First-principles data

With r²SCAN+D3(BJ)-ATM, we obtain for SnGeSi2O8 (Pm, no. 6) a direction-averaged hole mass mh (harmonic mean) of 1.383 m_0.
With HSE06@PBE, we obtain for InGaO3 (Cm) (+1.6% uniaxial strain along [001]) a calculated Eg of 2.66 eV. Measurements on unstrained InGaO3 (β-Ga2O3 type, C2/m) find a band gap of 3.3 eV (approximate).
Calculations on Ni6PtPd (P4/mmm, no. 123) (under +1.12% shear between [001] and [110]) with PET-OMat-S (machine-learned potential) yield a strain energy Es of 0.533 meV/atom and a τ of 1.266 GPa.
Calculations on TaO2F (P4/mmm, no. 123) ([110] axis strained by +1.5%, remaining dimensions unchanged) with HSE06@PBE yield a calculated Eg of 3.34 eV. When unstrained TaO2F (Pm-3m) is measured, the optical gap is 4.1 eV (powder, diffuse reflectance).
With PBE+D3(BJ), we obtain for Ca3SrSi8 (C222, no. 21) (remark: doubtful) a near-Fermi-level density of states (DOS, window half-width ≈ 0.4 eV) of 0.279 states/eV per atom.
With DFT (PBE), we obtain for W a volume of 16.2 A^3/atom. In the lab, it shows a volume of 15.85 Å³/atom (diffraction).
Calculations on WNb2CN2 (Pm, no. 6) with DFT (PBEsol) yield a volume of 11.2 A^3/atom.
With DFT (PBEsol), we obtain for Ga2O3 (P3_121, no. 152) a static dielectric constant κ of 10.7. When Ga2O3 (β, monoclinic, C2/m) is measured, the static permittivity is 10.
Calculations on wurtzite SiGe (P63mc) with optB88-vdW yield a compression modulus of 71 GPa.
Calculations on In2GeSiO7 (Cm, no. 8) with rSCAN yield an electron effective mass of 0.32 m_0.
Calculations on NbTaS5 (I4mm, no. 107) with SevenNet-0 (machine-learned potential) (remark: without LO-TO splitting) yield a maximum zone-center phonon frequency (no LO-TO splitting) of 514 cm^-1.
Calculations on InSc2YN4 (P2/m, no. 10) (biaxially strained by +1.5% in the (001) plane) with DFT (PBEsol) yield a longest N bond length in the first coordination shell of 2.412 Å and a relative change in the (001) interplanar spacing of -0.751 %.
Calculations on Ge2Pb5C5 (P3m1, no. 156) (P = 1 GPa) with r2SCAN meta-GGA yield a near-Fermi-level density of states (DOS, window half-width ≈ 0.4 eV) of 0.303 states/eV per atom.
With MACE-MPA-0 (machine-learned potential), we obtain for NiCoGeSi (Pmc2_1, no. 26) ([100] axis strained by -4.5%, remaining dimensions unchanged) a strain energy Es of 16.20 meV/atom and a uniaxial stress (+ tensile, − compressive) of -9.507 GPa.
With optB88-vdW, we obtain for AlScYN3 (P3m1, no. 156) a calculated Eg of 0.42 eV.
With HSE06 hybrid DFT, we obtain for rocksalt ScN (Fm-3m, no. 225) (biaxially strained by -1.5% in the (001) plane) a calculated Eg of 0.84 eV. Experimentally, unstrained ScN (Fm-3m) has a band gap of 0.9 eV.
With DFT (PBEsol), we obtain for a sheet of GaTe a direction-averaged hole mass mh (harmonic mean) of 1.729 m_0.
With RPBE, we obtain for Ti2HfBa3O9 (Pmm2, no. 25) an electron effective mass of 0.83 m_0.
Calculations on Sn2Zr2CGe3 (R3m) with r2SCAN meta-GGA yield a near-Fermi-level density of states (DOS, window half-width ≈ 0.2 eV) of 0.334 states/eV per atom.
With DFT (PBE), we obtain for Zr2SrBaO6 (Fm-3m, no. 225) (P = 16 GPa) a calculated Eg of 3.43 eV.
Calculations on In8CuAg3 (C222, no. 21) with PET-OMat-S (machine-learned potential) (remark: doubtful: it relaxed to a cell whose proportions differ from the given one's by over 8%) yield a compression modulus of 50 GPa.
With DFT (PBE), we obtain for Co4VTa (F-43m, no. 216) (with the lattice vectors of TaNbCo4) (remark: doubtful) a net magnetization of 0.21 Bohr magnetons per atom.
Calculations on CsSnI2Br (P4/mmm) with MACE-MPA-0+D3(BJ) (machine-learned potential) (remark: without LO-TO splitting) yield a maximum zone-center phonon frequency (no LO-TO splitting) of 74 cm^-1.
Calculations on rhombohedral Sb (biaxially strained by +2% in the (0001) plane) with PBE+D3(BJ) yield a calculated Eg of 0.00 eV. As measured, unstrained Sb (amorphous) has a band gap of 0.1 eV.